According to PET-OMAD-S+D3(BJ) (machine-learned potential), elemental sulfur (P3221) (remark: doubtful: it relaxed to a cell whose proportions differ from the given one's by over 8%) has an average volume per atom of 20 Å^3/atom. As measured, S (Fddd) has a volume of 25.76 Å³/atom (298 K, diffraction).

At the r2SCAN level, neutral antisite tungsten on the tantalum sublattice in TaW4Mo (P21/m) (calculated in a cell of 24 atoms) shows a mean outward displacement of first-shell atoms from the defect site of -0.017 Å and a maximum displacement of a host atom from its unrelaxed position of 0.023 Å.

At the r2SCAN+rVV10+SOC level, calcium replacing yttrium in Y2IrNi (Fm-3m) (1 out of 16) (remark: doubtful: it includes the strain energy of another functional's geometry) shows a ΔE_sub of 0.9 eV.

According to HSE06, a neutral nitrogen-site vacancy in Zr5C3N2 (R-3m) (40-atom supercell, elemental reference states) (remark: doubtful: it includes the strain energy of another functional's geometry) has an E_form of 3.1 eV.

According to HSE06, Au8In (C2/m) (remark: doubtful: it includes the strain energy of another functional's geometry) has an enthalpy of formation of -0.1 eV/atom.

According to MACE-MPA-0 (machine-learned potential), Pd substituting for Cu in Ti3Co2Cu3 (P-62m) (1 in 9) has a ΔE_sub of -0.8 eV.

At the r2SCAN+SOC level, Ba2MgAu (P4/mmm) shows a density of electronic states g(E) within roughly 0.2 eV on either side of the Fermi level of 0.995 states/eV per atom.

According to PBEsol+DMFT, Rh6In3B2Sn2 (P-62m) has a largest long-lived d-shell local moment in the paramagnetic state of 0.048 Bohr magnetons and a largest instantaneous d-shell magnetic moment of 1.192 Bohr magnetons.